Calculated properties

With DFT (PBEsol), we obtain for the (0001) facet of rhombohedral Zr<sub>2</sub>Ta<sub>3</sub> (R-3m) (4.9 Å film) a vacuum work function of 3.2 eV.
With DFT (LDA), we obtain for GaAl6PAs6 (Imm2) a calculated max. energy gap near E<sub>F</sub> of 1.315 eV and a calculated energy gap between occupied and unoccupied states of 1.315 eV.
Calculations on the (100) facet of tetragonal Al<sub>3</sub>PAs<sub>2</sub> (I-4m2) (3.9 Å film) with DFT (PBEsol) yield an E<sub>vac</sub> − E<sub>CBM</sub> of 3.9 eV.
Calculations on a freestanding sheet of Janus PtSSe (5 layers) with PBE+D3(BJ) yield an average distance from each atom to its closest neighbor of 2.451 Å, a separation of the outermost nuclei along the surface normal of 21.55 Å and an average interlayer distance d of 4.755 Å.
With LAK, we obtain for neutral interstitial Cu (Cu<sub>i</sub>) in trigonal PtCuAl<sub>3</sub> (P-3m1) (30-atom cell) a density of states within about 0.4 eV of the Fermi energy of 0.206 states/eV per atom.
With DFT (PBE), we obtain for a Si dopant on a B site (Si<sub>B</sub>) (next to 2 N) in monoclinic B<sub>4</sub>N<sub>3</sub>P (Cm) (1 in 16) a calculated energy gap between occupied and unoccupied states of 0.000 eV.
With DFT (r2SCAN), we obtain for C54 TiSi2 (Fddd) (remark: doubtful: it includes the strain energy of another functional's geometry) a ΔE<sub>f</sub> of -0.5 eV atom⁻¹. Measurements on TiSi2 (Fddd) find a formation enthalpy of -0.62 eV/atom (orthorhombic).
Calculations on the (11-20) facet of trigonal CuZnO<sub>2</sub> (P3m1) (8.0 Å film) with PBE+U yield a density of states within about 0.2 eV of the Fermi energy of 0.586 states/eV per atom.
With DFT (PBEsol), we obtain for the (010) facet of monoclinic BiInS<sub>3</sub> (P2<sub>1</sub>/m) (7.7 Å film) a surface formation energy of 0.4 J m⁻².
With DFT (PBEsol), we obtain for a neutral Hf vacancy (V<sub>Hf</sub>) (site 1 of 2) in orthorhombic ordered Hf<sub>0.75</sub>Zr<sub>0.25</sub>O<sub>2</sub> (Pmm2) (24-atom cell, from the pure elements) (remark: doubtful) a formation enthalpy of 17.1 eV.
With PET-OMat-S (machine-learned potential), we obtain for the (0001) facet of C40 VSi<sub>2</sub> (P6<sub>2</sub>22) (4.2 Å film) a surface formation energy of 2.0 J m⁻².
Calculations on a freestanding sheet of orthorhombic ordered GeS<sub>0.5</sub>Se<sub>0.5</sub> (Pmc2<sub>1</sub>) (2 layers) with HSE06@PBE yield a calculated lowest direct bandgap of 1.810 eV. Experimentally, bulk GeS0.5Se0.5 (alloy, Pnma) has a smallest direct gap of 1.38 eV (polarised absorption and photoreflectance).